Q: What does r²SCAN+rVV10 give for GaNiPdZr (space group No. 216) (cell parameters taken from ZrPdNiSn)?
A: The electronic DOS in a window of about ±0.2 eV centered on the Fermi energy is 0.729 states/eV per atom, the mean carrier speed at the Fermi energy is 3.732 10⁵ m/s and the maximum atom-resolved spin moment is 0.000 Bohr magnetons.

Task: estimate the PET-OMat-S (machine-learned potential) result for half-Heusler TiPtGe (space group F-43m) (+1.6% biaxial strain in the (001) plane, other dimensions held) (remark: without LO-TO splitting).
Answer: highest optical phonon frequency at Γ 222 cm-1

Q: What does vdW-DF3-opt1 give for lithium iodide (space group No. 164) (remark: without LO-TO splitting)?
A: The highest optical phonon frequency at Γ is 296 cm-1.
In the lab, LiI (Fm-3m) shows a highest zone-centre phonon of 144 cm⁻¹ (film, far-infrared transmission).

Task: estimate the PBEsol result for Ti4N (space group No. 65) (remark: without LO-TO splitting).
Answer: highest optical phonon frequency at Γ 611 cm-1

Q: What does HSE06 give for Ca2YSbO6 (space group No. 146)?
A: The calculated direct gap Eg,dir is 5.876 eV.

Task: estimate the DD-r²SCANH result for ordered In0.2Al0.8P (space group No. 82).
Answer: calculated band gap 2.64 eV

Q: What does r2SCAN give for CuNiRhHf (space group No. 47) (biaxially strained by +1.6% in the (001) plane, cell otherwise fixed)?
A: The electronic DOS in a window of about ±0.2 eV centered on the Fermi energy is 0.258 states/eV per atom, the mean carrier speed at the Fermi energy is 3.240 10⁵ m/s, the strain energy Es is 9.639 meV atom⁻¹ and the mean in-plane stress σ∥ (positive = tensile) is 6.720 GPa.

Q: What does PBEsol give for Li2BaSe2 (space group P-3m1)?
A: The average volume per atom is 24.8 Å3/atom.